[r2SCAN] F7InSr2 (space group P21/c), (102)-oriented surface: IP = 8.56 eV
[r2SCAN with the gap of HSE06, with independent particles] orthorhombic yttrium tungstate (space group Pbcn): 193 nm k value of the film = 0.17, optical constant n of the film at a wavelength of 193 nm = 2.51
[r2SCAN] KO2Y (space group R-3m): formation energy from the elements = -3.02 eV/atom
[r2SCAN with independent particles and HSE06's gap, where absorption reaches 1 per μm] ordered In0.75Al0.25P (space group I-42m), gap: HSE06, wavelength: 589, thickness: 500: photon energy at which the absorption coefficient reaches 1 μm⁻¹ = 2.20 eV
[Boltzmann equation in r2SCAN+rVV10] Ag2ZnSnS4 (space group I-42m): off-diagonal fraction κOD/κL at 300 K (BTE, r2SCAN) = 11.91 %, highest-to-lowest directional ratio of lattice thermal conductivity κl at 300 K obtained by solving the BTE with r2SCAN force constants = 2.12, lattice contribution to the thermal conductivity along the least conducting axis at 300 K, calculated by solving the BTE with the r²SCAN functional = 0.66 W/(m K), average phonon linewidth-to-frequency ratio at 300 K from the Boltzmann transport equation with r2SCAN = 4.72 %, average lattice thermal conductivity at 300 K from the Boltzmann transport equation with r2SCAN = 1.16 W/(m K)
[PBEsol, for the best-conducting or the mean polarisation] O2Pr2Sb (space group I4/mmm), wavelength: 555, thickness: 200: Epl of the lowest plasmon mode (best-conducting or average polarization) = 1.92 eV
[r2SCAN] Ca3Ga2Pd2 (space group Pbcm): ρ0λ = 35.7 10⁻¹⁶ Ω m², ρλ figure of merit along the optimum axis = 23.1 10⁻¹⁶ Ω m², worst-axis ρλ product = 64.6 10⁻¹⁶ Ω m², transport spin polarisation Pt (negative for minority spin) = 0.00 %
[r2SCANh] Cd2V2O7 (space group C2/m): ε(0) = 11.6
[r2SCAN] CaInPd (space group P-62m), spin-orbit: if heavy: ω_log = 10.1 meV, r2SCAN London penetration depth λL in the clean limit, including any SOC correction = 52 nm, r2SCAN superconducting coherence length in the clean limit, including any spin-orbit correction = 685 nm, λ⟨ω²⟩ (r2SCAN, with any SOC correction) = 78 meV²
[r2SCAN] Al2Cu2NbTa (space group Amm2), (102)-oriented surface: surface energy γ = 2.46 J m-2
[r2SCAN] Th7Ni3 (space group P63mc): calculated bandgap energy = 0.00 eV [lab value: band gap 0 eV (a metal, no gap)]
[AMSET without the carriers' screening of phonons (r2SCAN's bands fitted to HSE06's, with spin-orbit coupling)] In4S3 (space group Pnnm), temperature: 300, bands: hse06, carriers: holes, doping: 19: S (AMSET, p = 10¹⁹ cm⁻³, T = 300 K) = 198 μV K⁻¹, maximum p-type power factor at 300 K from AMSET = 4.0 μW/(cm K²), p-type PF_max (AMSET, best axis, 300 K) = 6.7 μW/(cm K²), best-to-worst-axis S²σ ratio at 300 K from AMSET, at the hole concentration that maximises the best-axis S²σ = 3.5, p-type zT_max at 300 K for an assumed κ_lat = 0.10
[r2SCAN] δ-AuSn (space group P63/mmc): energy width of the hyperbolic regime = 0.00 eV, CIELAB chroma = 3, CIE L* = 91, a* = 0.00, yellowness (b*) = 3, minimum principal-axis plasma energy ħω_p,min = 6.95 eV
[r2SCAN] ScSe3Y (space group Pnma), (121)-oriented surface: IP = 5.92 eV
[r2SCAN] As4SSc5 (space group Immm): atomic volume = 20.0 Å³/atom
[r2SCAN] kyanite-type Al2GeO5 (space group P-1): mass density = 4.43 g/cc, energy relative to the most stable decomposition products = -12 meV per atom, E_coh per atom = 5.92 eV/atom
[r2SCAN] HPd3Sn (space group Pm-3m): formation energy from the elements = -0.37 eV/atom
[r2SCAN+rVV10] alpha-PbO2-type SnO2 (space group Pbcn): κ_lat along the a axis at 300 K from the phonon Boltzmann equation in r2SCAN = 27.52 W/(m K), κph(300 K) parallel to b from the Peierls–Boltzmann equation at the r²SCAN level = 25.11 W/(m K), r2SCAN BTE lattice thermal conductivity along c at 300 K = 31.80 W/(m K), Λ50 at 300 K (phonon BTE, r2SCAN) = 96.8 nm, direction-averaged phonon thermal conductivity of the isotopically pure crystal at 300 K from the Boltzmann transport equation with r2SCAN = 29.29 W/(m K), four-phonon contribution to the total scattering rate of heat-carrying phonons at 300 K (BTE, r2SCAN) = 2.4 % [lab value: SnO2 (P42/mnm): thermal conductivity 98 W/(m K) (along c, 300 K); SnO2 (rutile, P42/mnm): thermal conductivity 55 W/(m K) (in the basal plane)]
[r2SCAN] ordered Sc1.5Ga0.5N (space group P63/mmc), (10-11)-oriented surface: surface energy γ = 1.56 J m-2
[r2SCAN+rVV10] CuAlTeSe (space group Cc): calculated bandgap energy = 1.54 eV
[HSE06] LaMgO6RuSr (space group Pc): calculated bandgap energy = 2.74 eV
[HSE06] ordered GaSb0.5As0.5 (space group I-42d): calculated bandgap energy = 1.07 eV [lab value: GaSb0.5As0.5 (alloy, F-43m): band gap 0.81 eV]
[r2SCAN+rVV10] AlBa2 (space group C2/m), (100)-oriented surface: work function φ = 2.54 eV
[an optimally tuned hybrid (PBE-based)] C5A3 (Ca5Al6O14) (space group Cmc21): calculated Eg^dir − Eg (optimally tuned hybrid) = 0.01 eV, tuned short-range exact-exchange mixing parameter = 33.4 %, Wannier function spread (tuning orbital) = 1.03 Å²
[the Boltzmann equation for a metal (r2SCAN, scaled by Ziman's formula, with PBEsol's spin-orbit correction)] AsSc3Te2 (space group R-3m), spin-orbit: if heavy: electrical resistivity due to phonon scattering at 77 K in the Ziman approximation, using r2SCAN with any correction for spin-orbit interaction = 5.67 uOhm cm
[strained cells' levels (r2SCAN, without spin-orbit coupling)] BiLi5S4 (space group P2/m), temperature: 900, bands: hse06, carriers: electrons, doping: 19: deformation potential constant E1 for electrons = 4.3 eV
[linear response in r2SCAN] La3NiGa10 (space group Immm), spin-orbit: if heavy: λep (r2SCAN, with any SOC correction) = 0.33
[r2SCAN] Cu4GaTb (space group Cmmm): atomic volume = 15.0 Å³/atom
[phonons alone in r2SCAN, at 300 K] Al3CTi3 (space group Fd-3m): r2SCAN electron mean free path at 300 K, including any spin-orbit correction = 2.1 nm, ρph(300 K) from r2SCAN with any SOC correction = 116.62 uOhm cm
[HSE06] CrFeO6W (space group P42nm), temperature: 300 (remark: without scattering by spins): largest principal value of the lattice thermal conductivity tensor at 300 K (HSE06, phonon BTE) = 8.20 W/(m K), directionally averaged lattice thermal conductivity κL of the isotopically pure crystal at 300 K from the HSE06 phonon BTE = 7.99 W/(m K), κ_lat (a axis, 300 K, HSE06 BTE) = 8.20 W/(m K), lattice thermal conductivity κb at 300 K from HSE06 BTE calculations = 8.20 W/(m K), HSE06 lattice thermal conductivity κ_lat in the c direction at 300 K from the phonon Boltzmann equation = 7.48 W/(m K)
[vdW-DF3-opt2] 4Hc-tantalum(IV) selenide: mass density = 8.65 g/cc, energy relative to the most stable decomposition products = -54 meV per atom, electronic density of states at the Fermi level N(EF) = 0.87 per eV per atom [lab value: TaSe2 (2H, P63/mmc): density 8.66 g/cm³]
[r2SCAN] magnesium orthogermanate (Mg2GeO4) (space group Fd-3m): ε(0) = 8.0